First-principles data

Crystal & Symmetry & Theory & Bulk modulus K [GPa] & experiment \\
\hline
Be3N2 & Ia-3 & r2SCAN+rVV10 & 228 & - \\
orthorhombic YBO3 & Cmcm, no. 63 & r2SCAN & 176 & YBO3 (monoclinic pseudo-vaterite, C2/c): bulk modulus = 164 GPa (high-pressure powder XRD) \\
CsCl-type ThBi & - & r2SCAN+rVV10 & 76 & - \\
monoclinic FePO4·H2O & C2/c, no. 15 & r2SCAN+U & 74 & - \\
PbMg8Zn3Te12 & P1 & r2SCAN+rVV10 & 39 & - \\
hexagonal NaGeAs & P63mc, no. 186 & r2SCAN & 39 & - \\
trigonal DyTh2 & P-3m1, no. 164 & r2SCAN & 51 & - \\
orthorhombic TiSe5 & Cmcm, no. 63 & r2SCAN+rVV10 & 32 & - \\
tetragonal HfNbN2 & P4/mmm, no. 123 & r2SCAN+rVV10 & 306 & - \\
monoclinic Mn2VO5 & C2/c, no. 15 & r2SCAN+U & 113 & - \\
tetragonal MnNi4Zn3 & P4/mmm, no. 123 & r2SCAN & 166 & - \\
Ho3Ni2Sn3 & Cmcm & r2SCAN & 93 & - \\